Calculated properties

## ScNaO$_2$ in R-3m, no. 166, external pressure of 12 GPa
HISS results
lowest zone-center optical phonon frequency (negative if imaginary): -499.2 cm-1

## Ga$_2$Te$_5$ (digallium pentatelluride) in I4/m, no. 87, uniaxial strain ε = +2.4% along [001]
PBEsol results
strain energy: 3.266 meV/atom
uniaxial stress (tension positive): 1.436 GPa

## CaSb$_2$S$_3$O in Cm, no. 8
DD-r2SCANH results
computed lowest direct bandgap: 2.572 eV

## NaYIn2Cl6 in R3
EV93 results
one-third of the trace of the high-frequency dielectric tensor: 3.232
polarization-averaged long-wavelength refractive index: 1.798
Δn (n$_e$ − n$_o$): -0.012

## NbTa$_2$Se$_6$H$_3$ in Cm, no. 8
r2SCAN+rVV10 results
directionally averaged hole effective mass (harmonic mean): 0.888 m_0

## BaGeSi in P-6m2
r²SCAN results
remark: doubtful
average Fermi velocity: 5.033 10⁵ m/s

## MgSO$_4$ (magnesium sulfate) in I-4, no. 82
r²SCAN results
V/N: 17 Å³/atom
expt.: MgSO4 (Pnma): volume 11.35 Å³/atom (293 K, diffraction)

## Sn$_4$Cu$_2$In in R-3m, no. 166, ε$_{biax}$ = +2% in the (11-20) plane
PBEsol results
remark: without LO-TO splitting
ω$_{max}$(Γ): 155 cm-1

## LaPt4Ag in P-6m2
PET-MAD-S 1.6 (machine-learned potential) results
V/N: 19 Å³/atom

## LiScAlBiO6 in R3, -3% uniaxial strain along [1-100]
r²SCAN results
remark: without LO-TO splitting
ω$_{max}$(Γ): 697 cm-1

## CdLaYAl in F-43m
AM05 results
computed E$_g$: 0.0 eV

## K$_3$H$_2$F in P-3m1, no. 164
vdW-DF-cx results
V/N: 21 Å³/atom

## AuPd$_3$Pt$_8$ in C2/m, no. 12
MACE-MPA-0 (machine-learned potential) results
shear sound speed (polycrystalline): 1.702 km/s
θ$_D$ from elastic constants: 228.3 K

## RuPt2Zn in I-4m2
rev-vdW-DF2 results
mean density of states in a window of roughly ±0.2 eV centred on E$_F$: 1.039 states/eV per atom
average Fermi velocity: 1.977 10⁵ m/s

## Pb$_4$AgNi in P4/mmm, no. 123
MACE-MPA-0 (machine-learned potential) results
remark: without LO-TO splitting
ω$_{max}$(Γ): 109 cm-1

## Sc3Pt2Al in Immm
PBEsol results
V/N: 18 Å³/atom

## MoZrS$_4$ in Cm, no. 8
rVV10 results
V/N: 20 Å³/atom

## Cu$_2$Cs$_2$Cl$_2$IBr in Amm2, no. 38, uniaxial strain ε = +4.5% along [001]
PET-MAD-S 1.6 (machine-learned potential) results
V/N: 32 Å³/atom

## CuAuScMg in F-43m, no. 216
LDA results
ΔE$_f$: -0.5 eV/atom

## Sc$_2$SbBi in P6$_3$/mmc, no. 194, ε$_{biax}$ = +0.5% in the (0001) plane
r²SCAN results
V/N: 27 Å³/atom

## AlGa$_2$AgLa in Imm2, no. 44
HSE06 results
computed E$_g$: 0.0 eV

## TiPdAs in P-62m
WC results
mean density of states in a window of roughly ±0.2 eV centred on E$_F$: 0.844 states/eV per atom
degree of spin polarisation around E$_F$: 12.19 %
maximum local spin moment: 0.275 μB

## CdAg$_2$GeTe$_4$ in I-4, no. 82
r²SCAN results
V/N: 32 Å³/atom

## ZnAu$_2$GeSe$_4$ in I-42m, no. 121
r2SCAN+SOC results
V/N: 24 Å³/atom